First-principles data

With rev-vdW-DF2, we obtain for MgGeO₂ (P4mm) (remark: doubtful) a mh* (harmonic average over directions) of 2.094 m_e.
With DFT-PBEsol, we obtain for Ag₃Au (Cmmm) a N(E) within ~0.2 eV of EF of 0.276 states/eV per atom.
With DFT-PBE, we obtain for TeO₂Se (P4/mmm) a mass density of 4.622 g/cc, a mean nearest-neighbour distance of 2.167 Å, a cell length a of 3.908 Å, a cell length c of 5.612 Å and an avg. NN distance at the Te site (4 neighbors) of 1.954 Å.
With DFT-PBE, we obtain for Rh₅CrSc₂B₂ (P4/mbm) a maximum spin magnetic moment on a single atom of 2.620 μB.
Calculations on ZrGe₃Si₂N₈ (C2) (+3% (001) biaxial strain, out-of-plane dimension fixed) with DFT-PBEsol yield a calculated energy band gap of 1.5 eV.
With DFT-PBEsol, we obtain for Ge₂ZrNbO₆ (Pmm2) (3 GPa) a cell volume per atom of 13 Å³ per atom.
Calculations on LuScO2Br2 (P4mm) (-2.4% biaxial strain in the (001) plane) with SevenNet-l3i5+D3(BJ) (machine-learned potential) yield a wavenumber of the lowest-lying optical phonon at the Brillouin zone centre (negative if imaginary) of 57.05 cm-1.
With DFT-PBEsol, we obtain for SnNbPb₂O₆ (P4/mmm) a cell volume per atom of 14 Å³ per atom.
Calculations on InLiTe₂ (P3m1) ((0001) in-plane biaxial strain of +0.75%) with B3LYP yield a calculated lowest direct band-gap energy E_dir of 0.981 eV. Experiment gives unstrained InLiTe2 (chalcopyrite, I-42d) a band gap of 1.46 eV.
Calculations on W₅Nb (Cmmm) (3 GPa) with DFT-PBE yield a cell volume per atom of 16 Å³ per atom.
Calculations on Ni₃Pt₃Mn₂ (P4mm) (+2% uniaxial strain parallel to [100]) with MACE-MPA-0 (machine-learned potential) yield a cell volume per atom of 14 Å³ per atom.
Calculations on Z phase (CrNbN) with PET-OMat-S (machine-learned potential) yield a cell volume per atom of 11 Å³ per atom. In the lab, it shows a volume of 11.36 Å³/atom (diffraction).